Simulation summary

beta-Fe2PO5 by SCAN → magnetic moment 0.00 μB/atom
γ′-trinickel aluminide [No. 221] by revPBE → magnetic moment 0.14 μB/atom; vs experiment: saturation moment per atom = 0.0575 μB (L12)
TlBiCr2O6 [No. 25] by TPSS → magnetic moment 0.40 μB/atom
FeCoNi2B2 [Fmm2], +2.4% uniaxial strain along [010] by PBEsol (remark: doubtful) → magnetic moment 0.49 μB/atom
Pb2FeBiO6 [No. 123], fixed Pb2FeNbO6 cell by LAK → magnetic moment 0.46 μB/atom
Ba2SmPaO6 [No. 225] by r2SCAN → magnetic moment 0.50 μB/atom
IrCo2NiAl4 [No. 25] by r2SCAN → magnetic moment 0.19 μB/atom
BaFeMn2O6 [No. 12] by r2SCAN → magnetic moment 1.20 μB/atom
EuMn2Sb2 [No. 156], under an applied pressure of 6 GPa by r2SCAN → magnetic moment 1.40 μB/atom
Ba2TiRuO6 [Fm-3m] by HSE06 → magnetic moment 0.20 μB/atom
sarcopside-type Ni3P2O8 [No. 14], under an applied pressure of 3 GPa by LDA+U → magnetic moment 0.46 μB/atom
Pb2TiTaO6 [P4/mmm] by LDA (remark: doubtful) → magnetic moment 0.00 μB/atom
cobalt(II) chloride, isolated sheet, uniaxially strained by -0.75% along a shortest lattice vector by r2SCAN → magnetic moment 1.00 μB/atom
CoGeVO4 [No. 62] by PBE+U → magnetic moment 0.00 μB/atom
RuH3 [No. 167] by LDA → magnetic moment 0.00 μB/atom
MnCoNi6 [No. 123] by AM05 → magnetic moment 1.09 μB/atom
cobalt aluminide [No. 166], moments aligned ferromagnetically by r2SCAN → magnetic moment 0.59 μB/atom
BaFe2HfO6 [No. 123] by HSE06 → magnetic moment 1.00 μB/atom
cubic BaFeO3 [No. 221] by r2SCAN → magnetic moment 0.80 μB/atom; vs experiment: saturation moment per atom = 0.7 μB (cubic perovskite, powder, in a saturating field, magnetisation)
high-temperature hexagonal cesium trichlorocuprate(II) [No. 194], under an applied pressure of 2 GPa by PBE → magnetic moment 0.20 μB/atom
SrMgVO4 [No. 107] by BLYP → magnetic moment 0.12 μB/atom
SnCrTe3, isolated sheet, fixed GeCrTe3 cell by PBE → magnetic moment 0.58 μB/atom
RuIrNi [No. 156] by PBE (remark: doubtful) → magnetic moment 0.08 μB/atom
Pb4FeRuTa2O12 [No. 139], -3% [100] uniaxial strain by PBEsol → magnetic moment 0.30 μB/atom